Ti2CuAl (P4/mmm), +1% biaxial strain in the (001) plane by GGA-PBE => density of states within about 0.2 eV of the Fermi energy 1.008 states/eV per atom
ordered ZrGe0.5Si0.5O4 (P3), ε_[11-20] = +0.75%, uniaxial by rigid-ion Morse (force field) => V/N 25.5 Å^3/atom
In2Cd3GeO8 (Cm) by r²SCAN (remark: doubtful: it includes the strain energy of another functional's geometry) => ΔHf -1.54 eV/atom
Ni2PtZrSi4 (Pm) by rSCAN (remark: doubtful: it includes the strain energy of another functional's geometry) => ΔHf -0.51 eV/atom
rocksalt zirconium nitride (Fm-3m) by GGA-PBE => density of states within about 0.2 eV of the Fermi energy 0.337 states/eV per atom, average electron speed at the Fermi level 10.17 10⁵ m/s, GH 146.5 GPa, E_VRH 367.6 GPa, c11 525.2 GPa, c12 112.3 GPa [experiment: shear modulus = 153 GPa (rock salt, average shear modulus), Young's modulus = 510 GPa (fcc), C11 = 471 GPa (295 K, neutron scattering), C12 = 88 GPa (295 K, neutron scattering)]
AlCaCuAs2 (Pmmm) by GGA-PBE => ΔHf -0.16 eV/atom
MnVRbO6 (Imma), +2.25% (100) biaxial strain by LDA => V/N 12.8 Å^3/atom
ordered PbZr0.5Ti0.5O3 (Pmm2) by r²SCAN (remark: doubtful) => conduction-band effective mass 1.12 m0
cubic lanthanum aluminate (Pm-3m), ε_[111] = -4.5%, uniaxial by SevenNet-l3i5 (machine-learned potential) (remark: without LO-TO splitting) => highest Γ-point phonon frequency 673 cm-1
TiPbO4 (Cmmm) by GGA-PBEsol => V/N 12.1 Å^3/atom
CaH2O2, two-dimensional crystal, isotropic in-plane strain of +0.75% by HSE06@PBE => VBM depth below vacuum 6.37 eV
TiFeO3 (R3c), +1.5% biaxial strain in the (0001) plane by GGA-PBEsol => ε⊥ (normal to the (0001) plane) -1.566 %
MgZnSSe (Pmm2) by GGA-PBE => static k value 8.5
PtCrS4 (P2/m), ε_[001] = -1.5%, uniaxial by GGA-PBE => density of states within about 0.2 eV of the Fermi energy 0.438 states/eV per atom, near-EF spin polarization 31.32 %, maximum site-projected spin moment 2.925 μ_B
wurtzite indium phosphide (P63mc) by HSE => calculated energy gap 1.32 eV [experiment: InP (P63mc): band gap = 1.42 eV (nanostructure, 300 K, photoluminescence)]
RbBr2Cl (P4/mmm) by GGA-PBEsol => ΔHf -1.10 eV/atom
ordered Mg0.5Zn0.5O (P-3m1), ε_[11-20] = +2.4%, uniaxial by optB86b-vdW+U => V/N 9.3 Å^3/atom
Cu3Fe (P4/mmm), +2.4% (001) biaxial strain by r2SCAN+rVV10 (remark: doubtful: it includes the strain energy of another functional's geometry) => strain energy Es 7.782 meV atom⁻¹
Cr3MnCa2O9 (P21/m) by r²SCAN => net spin moment 0.73 μB per atom
ordered Zr0.25Ti0.75O2 (P2/m), -3% (010) biaxial strain by r²SCAN (remark: without LO-TO splitting) => highest Γ-point phonon frequency 861 cm-1
Rb2TeCl3Br3 (R3m) by GGA-PBE => V/N 34.8 Å^3/atom
Mo2WS6 (Cm), ε_[010] = +0.75%, uniaxial by PBE+D3(BJ) => V/N 17.3 Å^3/atom
RuTaN (P4/nmm) by PET-OMat-S (machine-learned potential) => wavenumber of the lowest-lying optical phonon at the Brillouin zone centre (negative if imaginary) 70.20 cm-1
Nb4CN3 (P3m1), P3m1 ordered phase, 25% dissimilar pairs by GGA-PBE (remark: doubtful: it includes the strain energy of another functional's geometry) => energy relative to the P-6m2 ordering -31.66 meV atom⁻¹
Al2B2N3Sb (Amm2), pressure: 16 GPa by r²SCAN => density of states within about 0.2 eV of the Fermi energy 0.141 states/eV per atom
monoclinic hafnium oxide, pressure: 2.5 GPa by GGA-PBEsol => a 5.072 Å, cell length b 5.186 Å, lattice parameter c 5.221 Å, ρ_calc 10.32 g/cm^3, mean nearest-neighbour (NN) spacing 2.073 Å, minimum first-shell distance around Hf 2.044 Å [experiment: HfO2 (P21/c): a = 5.117, b = 5.175, c = 5.291 Å (on the paper's own axes); HfO2 (monoclinic, baddeleyite type, P21/c) at ambient pressure: density = 10.108 g/cm³ (298 K, X-ray density)]
TiWRu2 (P4/mmm) by GGA-PBE => V/N 14.8 Å^3/atom
ordered Cs0.5Rb0.5Cl (P-3m1), +3% biaxial strain in (0001), no Poisson relaxation by GGA-PBEsol => static k value 6.7
AlTlPAs (Pmm2) by LDA => Debye temperature from elastic constants 272.5 K
Cu4YLi (F-43m), under uniaxial strain of -2.25% in the [110] direction, other dimensions fixed by r²SCAN => density of states within about 0.2 eV of the Fermi energy 0.568 states/eV per atom
SnHfSe4 (P-3m1), -1.6% (0001) biaxial strain by optB88-vdW (remark: doubtful: the gap is so narrow that the bands may be inverted) => conduction-band effective mass 0.35 m0
barium sulfide (Fm-3m), cell parameters taken from PbS by r²SCAN (remark: without LO-TO splitting) => highest Γ-point phonon frequency 216 cm-1 [experiment: unstrained BaS (NaCl type, Fm-3m): zone-centre TO phonon = 158 cm⁻¹]